| crystal | symmetry | system | theory | remark | result | experiment |
|---|---|---|---|---|---|---|
| TaWMo2 | C2/m | - | DFT (r2SCAN) | - | near-Fermi-level density of states (DOS, window half-width ≈ 0.2 eV) 0.379 states/eV per atom; average Fermi velocity 7.805 10⁵ m/s; free-carrier plasma energy averaged over all directions 6.858 eV; orientation-averaged ρλ product 9.902 10⁻¹⁶ Ω m² | - |
| Cd2ZnO3 | Cc | at 5 GPa | hybrid DFT (HSE06) | - | computed minimum direct energy gap 1.284 eV | - |
| Zn4SeSPo2 | I-4 | +1% uniaxial strain along [110] | DFT-PBEsol | - | cell volume per atom 25.4 Å³ per atom | - |
| Ru2RhCo | P2/m | - | DFT (LDA) | - | cell volume per atom 12.4 Å³ per atom | - |
| Ge3InGaTe6 | R3m | on the lattice of Ge3BiGaTe6 | DFT (LDA) | - | near-Fermi-level density of states (DOS, window half-width ≈ 0.4 eV) 0.308 states/eV per atom | - |
| AlB4N5 | I-4 | - | DFT (r2SCAN) | - | cell volume per atom 6.7 Å³ per atom | - |
| ordered HgS0.25Te0.75 | Cm | - | DFT-PBEsol | - | formation energy from the elements -0.14 eV per atom | - |
| AlB3P2As2 | Cmm2 | - | hybrid DFT (HSE06) | - | cell volume per atom 14.8 Å³ per atom | - |
| ZrIrCu | Cmcm | at 20 GPa | DFT (r2SCAN) | - | computed VBM–CBM gap 0.00 eV | - |
| WSi | P4/nmm | +2% uniaxial strain along [100], other dimensions held | DFT (r2SCAN) | - | mean nearest-neighbour (NN) spacing 2.585 Å; shortest Si–neighbor distance in the first coordination shell 2.585 Å; maximum first-shell bond length around silicon 3.231 Å | - |
| Al2TeS2 | Cc | - | r2SCAN+D3(BJ) | - | hole effective mass mh* harmonically averaged over directions 0.918 mₑ | - |
| titanium dioxide | I-4 | using the GeO2 cell parameters | DFT-PBEsol | - | mean nearest-neighbour (NN) spacing 1.790 Å; mean distance d_avg of the 4 nearest atoms from the Ti site 1.796 Å | - |
| HfV3N4 | I4/mmm | - | GFN1-xTB (tight binding) | - | c11 297.8 GPa; c12 161.5 GPa; c13 147.8 GPa; c33 333.7 GPa; c44 -5.34 GPa | - |
| Ti2MoC | C2/m | using the Ti2NbC cell parameters | optB88-vdW | - | near-Fermi-level density of states (DOS, window half-width ≈ 0.2 eV) 1.015 states/eV per atom; average Fermi velocity 2.722 10⁵ m/s | - |
| Na2PdF3Br | Amm2 | - | DFT (r2SCAN) | - | lowest q = 0 optical phonon frequency ν_opt (minus sign if imaginary) -55.38 1/cm | - |
| ZrReSn2S8 | C2/m | - | PET-MAD-S 1.6 (machine-learned potential) | - | cell volume per atom 23.1 Å³ per atom | - |
| Sr2LaNbO6 | I4/m | - | AM05 | - | electron effective mass m* 0.90 mₑ | - |
| L12 TiPd3 | Pm-3m | - | SevenNet-l3i5 (machine-learned potential) | - | cell volume per atom 15.2 Å³ per atom | volume 13.94 Å³/atom (diffraction) |
| Au3TaSe2Te2 | Cmm2 | - | DFT-PBEsol | doubtful | static k value 10.4 | - |
| Sb2Ti4O11 | C2/m | - | DFT-PBEsol | - | computed VBM–CBM gap 1.85 eV | - |
| ordered In0.5Ga1.5CuO3 | C2/m | - | DFT-PBEsol | - | polycrystalline shear wave velocity 2.973 km s⁻¹; Debye temperature from elastic wave velocities 437.7 K | - |
| ZnAlSbTe | R3m | +2% strain applied along the [1-100] axis | DFT (LDA) | - | computed VBM–CBM gap 0.85 eV | - |
| ordered SnS0.25Se0.5Te0.25 | Cmmm | - | DFT-PBEsol | - | isotropic shear modulus μ (Hill approximation) 29.54 GPa; VRH-averaged elastic modulus E 74.95 GPa; polycrystalline Poisson's ratio ν (Hill average) 0.269; polycrystalline longitudinal elastic wave velocity vl 3.892 km s⁻¹; polycrystalline shear wave velocity 2.188 km s⁻¹; Debye temperature from elastic wave velocities 242.6 K | - |
| Sr2AuO2Br | R-3m | - | DFT (r2SCAN) | - | static k value 7.9 | - |